crystal & symmetry & case & experiment & functional & remark & result \\
\hline
lithium nitrate & #167 & - & - & revPBE+D3 & - & calculated least direct gap 3.47 eV \\
MoSi2-type OsAl$_{2}$ & - & - & - & r2SCAN0 & - & calculated band gap 1.7 eV \\
cadmium silicon phosphide (CdSiP$_{2}$) & #122 & - & - & r2SCAN0 & the highest of several in any direction & LO phonon at Γ 527 cm⁻¹ \\
inverse spinel copper ferrite & #74 & - & CuFe2O4 (phase not stated): formation enthalpy -230.69 kcal/mol, or -1.4291 eV/atom (single crystal, 298 K) & r²SCAN & - & energy of formation -1.4 eV per atom \\
hcp erbium & - & - & a = 3.56, c = 5.596 Å (hcp, 293 K, X-ray diffraction) & revPBE & - & lattice constant a 3.619 Å; lattice constant c 5.620 Å \\
indium hydroxide (In(OH)$_{3}$) & #148 & r²SCAN-relaxed geometry & In(OH)3 (Im-3): band gap 5.17 eV & G0W0 and the Bethe-Salpeter equation, for the lowest exciton, which may be dark or indirect & estimated for the indirect exciton, with the direct one at 5.29 eV & calculated optical gap 5.15 eV \\
SrSeO4 & P21/c & - & - & r2SCAN0 & - & calculated least direct gap 7.47 eV \\
C15 LaPt2 & Fd-3m & - & a = 7.755 Å (diffraction) & AM05 & - & lattice constant a 7.732 Å \\
bismuth copper oxyselenide (BiCuOSe) & #129 & r²SCAN-relaxed geometry & - & B3LYP & - & calculated least direct gap 1.58 eV \\
spinel cobalt chromite & - & - & saturation moment per atom 0.0257 μB (spinel, 0 K) & r2SCANh & - & net moment 0.4 μB per atom \\
EuCdGeS4 & Ama2 & - & - & revPBE+D3 & - & energy of formation -1.0 eV per atom \\
cubic perovskite barium zirconate & - & - & - & r2SCAN+D4 & - & highest phonon at Γ with LO-TO splitting 697 cm⁻¹ \\